With HSE06 hybrid DFT, we obtain for RuMnW2 in Fm-3m a net magnetization of 0.46 μB per atom. With HSE06 hybrid DFT, we obtain for NbTa5C2N4 in Amm2 an electronic DOS in a window of about ±0.4 eV centered on the Fermi energy of 0.178 states/eV per atom. With WC, we obtain for ZnMg3O4 in Pm-3m (-4.5% strain applied along the [111] axis) an atomic volume of 9.3 Å³/atom. Calculations on MoSi2-type AlAu2 ((110) biaxial strain, ε = +3%) with EAM (force field) yield a lowest ω_opt(Γ) (< 0 if imaginary) of 77.71 cm⁻¹. Calculations on Al2Pt2Ba in I4/mmm (in the BaPt2Zn2 lattice) with HSE12 yield a calculated energy gap of 0.00 eV. With DFT (PBEsol), we obtain for Cu3AsSe4 in P-43m (remark: doubtful; metallic, and in good metals electrons carry most of the heat; the lattice part leaves out scattering by electrons, so may be too high) a Wiedemann–Franz estimate of the electron thermal conductivity in r2SCAN at 300 K of 16.00 W m-1 K-1, an average κL at 300 K of 4.196 W m-1 K-1 and a mean phonon thermal conductivity κph at 300 K, excluding phonon-isotope scattering of 4.239 W m-1 K-1. In the lab, Cu3AsSe4 (I-42m) shows a thermal conductivity of 1.9 W/(m K) (300 K). With SevenNet-0 (machine-learned potential), we obtain for Ba2CsO6I in R3 a GH of 18.24 GPa, a VRH Young's modulus of 48.29 GPa, a second-order elastic constant C11 of 73.66 GPa, a second-order elastic constant C12 of 31.29 GPa, a second-order elastic constant C13 of 31.33 GPa and a second-order elastic constant C33 of 74.95 GPa. With DFT-LDA, we obtain for RuW4 in I4/mmm (in the W4Ag lattice) an electronic DOS in a window of about ±0.2 eV centered on the Fermi energy of 1.169 states/eV per atom. With HISS, we obtain for NbZr3C4 in Pmmm a calculated energy gap of 0.00 eV. With HSE06 hybrid DFT, we obtain for B6PAs3Sb2 in P3m1 a calculated energy gap of 1.11 eV. Calculations on Ta4CO3 in Pm-3m with SevenNet-0 (machine-learned potential) (remark: doubtful: the cell and its end members may not have kept one structure) yield an energy relative to the composition-weighted average of TaC and TaO in their Fm-3m forms of -53.78 meV/atom. Calculations on Ru2CaC2 in Fddd with MACE-MPA-0 (machine-learned potential) yield an atomic volume of 13.7 Å³/atom. With r2SCAN meta-GGA, we obtain for Rb2SrCd2S4 in C2/m an a-axis lattice constant of 16.24 Å, a b-axis lattice constant of 4.267 Å, a c-axis length of 7.997 Å, a density of 3.895 g cm⁻³, a mean nearest-neighbor separation of 2.777 Å and a conventional-cell β of 109.7 deg. Calculations on Cd2Au2YMg in P-3m1 (biaxially strained by +1.5% in the (0001) plane, cell otherwise fixed) with PET-MAD-S 1.6 (machine-learned potential) yield a strain energy of 6.449 meV/atom and a mean biaxial stress (tension positive) of 3.127 GPa. Calculations on AuScC2 in Amm2 with r2SCAN meta-GGA yield a calculated energy gap of 0.00 eV. With DFT (PBEsol), we obtain for HgK2SiS3Se in Cm (remark: without LO-TO splitting) a highest Γ-point phonon frequency of 517 cm⁻¹. With DFT (PBEsol), we obtain for Be3Mg3Se4Te2 in P3m1 an incompressibility of 53 GPa. Calculations on rock-salt InP in Fm-3m (-2.25% strain applied along the [111] axis) with r2SCAN meta-GGA yield an a-axis lattice constant of 5.481 Å, a density of 5.886 g cm⁻³, a mean nearest-neighbor separation of 2.740 Å, a shortest center-to-vertex distance in the In coordination polyhedron of 2.740 Å, a longest center-to-vertex distance in the In coordination polyhedron of 2.740 Å and an avg. transverse strain εT of 0.707 %. Experimentally, unstrained InP (cubic, F-43m) has a density of 4.79 g/cm³. Calculations on AlWTaTi in F-43m with DFT-LDA (remark: doubtful: the average over energy may be far from the value at the Fermi level itself, and can even change the other way) yield an electronic DOS in a window of about ±0.2 eV centered on the Fermi energy of 0.349 states/eV per atom. Calculations on PtIrW2 in Cmmm with optB88-vdW yield an atomic volume of 15.3 Å³/atom. Calculations on AgZnCo4Zr4 in C2/m with AM05 (remark: doubtful: it includes the strain energy of another functional's geometry) yield an energy relative to the composition-weighted average of Zr2Co2Ag and Zr2Co2Zn in their Immm forms of -4.274 meV/atom. Calculations on MnFeB2 in Amm2 (+4.5% biaxial strain in the (001) plane) with MACE-MPA-0 (machine-learned potential) (remark: without LO-TO splitting) yield a highest Γ-point phonon frequency of 629 cm⁻¹. With r2SCAN+rVV10, we obtain for SnMnBa in P4/nmm an atomic volume of 30.6 Å³/atom. Calculations on GaAl2InSc2N6 in Pm with SevenNet-l3i5 (machine-learned potential) yield a polycrystalline transverse sound velocity of 3.961 km/s and an elastic-constant Debye temperature TD of 602.8 K. With AM05, we obtain for B7N4P3 in I-4m2 a calculated energy gap of 0.59 eV. Calculations on TiNbCr4 in F-43m with PBEsol+SOC yield a calculated energy gap of 0.00 eV. Calculations on RbTaO3 in R-3 with MACE-MPA-0 (machine-learned potential) yield an atomic volume of 17.0 Å³/atom. In experiments on RbTaO3 (C2/m), the volume is 16.53 Å³/atom (diffraction). With r2SCAN+rVV10, we obtain for Mo4S3SeTe4 in P3m1 (biaxially strained by +1.6% in the (0001) plane, cell otherwise fixed) (remark: without LO-TO splitting) a highest Γ-point phonon frequency of 421 cm⁻¹. Calculations on InBiNa2Te4 in P2/m with DFT (PBEsol) (remark: without LO-TO splitting) yield a highest Γ-point phonon frequency of 156 cm⁻¹. With PET-OMat-S (machine-learned potential), we obtain for Pt3Nb in Pm-3m (remark: without LO-TO splitting) a highest Γ-point phonon frequency of 158 cm⁻¹. With DFT-LDA, we obtain for LaYO2 in R-3m an incompressibility of 110 GPa. With DFT (PBEsol), we obtain for Pt3TaMg2 in P4/mmm a second-order elastic constant C33 of 214.1 GPa, a second-order elastic constant C44 of 103.9 GPa, a Drude plasma energy ħω_p averaged over directions of 6.000 eV, an intraband plasma energy for polarisation parallel to the basal plane of 5.808 eV, a bare c-axis plasma frequency ωp,c of 6.365 eV and a directionally averaged resistivity–mean free path product of 10.88 10⁻¹⁶ Ω m².